DFT results

DD-r2SCANH gives Rb2SnH5F [I4mm] a calculated smallest direct gap of 4.726 eV.
TASK gives TiSnZrS3Se3 [R3] a calculated smallest direct gap of 1.155 eV.
HSE06 hybrid DFT predicts that Ag4In4Se5S3 [P1] (-2% biaxial strain in the (001) plane) has a calculated smallest direct gap of 1.359 eV, an energy relative to the unstrained cell of 4.780 meV/atom and a mean in-plane stress, positive in tension of -1.320 GPa.
GW (G0W0 from r2SCAN) predicts that tetragonal tungsten bronze K2LaNb5O15 [P4/mbm] has a calculated smallest direct gap of 3.634 eV.
HSE06+D3 gives CH3Cl [Cmc21] a calculated smallest direct gap of 7.266 eV.
WC predicts that Pb2Hg2Se3Te [P3m1] (remark: doubtful: the gap is so narrow that the bands may be crossed or inverted) has a calculated smallest direct gap of 0.083 eV.
HSE06+D3(BJ) gives C14H12O8S4 [P-1] a calculated smallest direct gap of 1.612 eV and a hole mass (harmonic mean over directions) of 2.168 m_e.
mBJ gives C10H14O4Pt [P-1] (at 1.5 GPa) a calculated smallest direct gap of 2.911 eV.
RS-DDH predicts that C12H12N2Te2 [P-1] (at 2 GPa) has a calculated smallest direct gap of 2.722 eV.
r2SCAN0 gives MgCd3Hg2Te6 [C2] a calculated smallest direct gap of 2.028 eV.
DD-RSH-CAM gives K3Zn2F7 [I4/mmm] a calculated smallest direct gap of 12.16 eV and a median energy of the optical transitions of 22.91 eV.
r2SCAN+D4 gives Li4UO5 [I4/m] a calculated smallest direct gap of 2.386 eV.
GW (G0W0 from r2SCAN) predicts that Ge6H22N2O6P2 [P21/c] has a calculated smallest direct gap of 6.158 eV.
HSEsol predicts that C2H4N4 [P21/c] (at 0.5 GPa) has a calculated smallest direct gap of 6.123 eV and a hole mass (harmonic mean over directions) of 4.677 m_e.
DFT (PBEsol) gives ZnPb3Se2Te2 [R3m] a calculated smallest direct gap of 0.562 eV.
HSE06 hybrid DFT predicts that Hg6TeSe5 [P1] has a calculated smallest direct gap of 1.060 eV.
r2SCAN+D3(BJ) gives C6H14N4O4Te2 [P-1] (at 0.5 GPa) a calculated smallest direct gap of 1.909 eV.
mBJ predicts that Y2SiMoO8 [I-4] has a calculated smallest direct gap of 3.022 eV.
HSE06 hybrid DFT gives AgHF2 [P63/mmc] a calculated smallest direct gap of 3.726 eV, a hole mass (harmonic mean over directions) of 5.151 m_e, a shear modulus (Hill average) of 5.56 GPa, a Young's modulus (Hill average) of 15.90 GPa, an elastic constant C11 of 42.39 GPa and an elastic constant C12 of 30.82 GPa.
LC-ωPBE predicts that C5H6N2O4 [P-1] (at 1.5 GPa) has a calculated smallest direct gap of 10.77 eV.
r2SCAN-L gives BaAl4O7 [C2/c] (+2.4% uniaxial strain along [001]) a calculated smallest direct gap of 4.111 eV.
HSE06 hybrid DFT gives AgNaZnSiTe4 [I-4] a calculated smallest direct gap of 1.320 eV.
r2SCAN+rVV10 gives C10H8 [P21/c] (at 0.5 GPa) a calculated smallest direct gap of 3.232 eV. As measured, C10H8 (P21/c) at ambient pressure has an optical gap of 3.9 eV (lowest singlet exciton).
HSE06 hybrid DFT predicts that Cs2NiTeO6 [P-3m1] (at 4 GPa) has a calculated smallest direct gap of 3.387 eV.
Hartree-Fock gives stannite-type Cu2CdSnTe4 (remark: doubtful) a calculated smallest direct gap of 6.219 eV.
AM05 predicts that CS14 [R-3m] has a calculated smallest direct gap of 2.490 eV.
evGW@r2SCAN predicts that Hf3Si3N8 [C2] has a calculated smallest direct gap of 3.235 eV.
HSE06+D3 predicts that C6H6AlIO2 [P-1] (at 1 GPa) has a calculated smallest direct gap of 4.030 eV.
HSE06 hybrid DFT gives CrF6 (chromium hexafluoride) [R-3] (+0.75% biaxial strain in the (11-20) plane) a calculated smallest direct gap of 3.459 eV.
HSE06 hybrid DFT predicts that PtS2 (platinum disulfide) [P21/c] has a calculated smallest direct gap of 2.545 eV.
HSE06 hybrid DFT predicts that Li2SrCaMg2Si2N6 [C2] has a calculated smallest direct gap of 4.546 eV and a hole mass (harmonic mean over directions) of 1.285 m_e.
DFT (PBEsol) gives Pb2MgZn3S6 [Pm] a calculated smallest direct gap of 1.494 eV.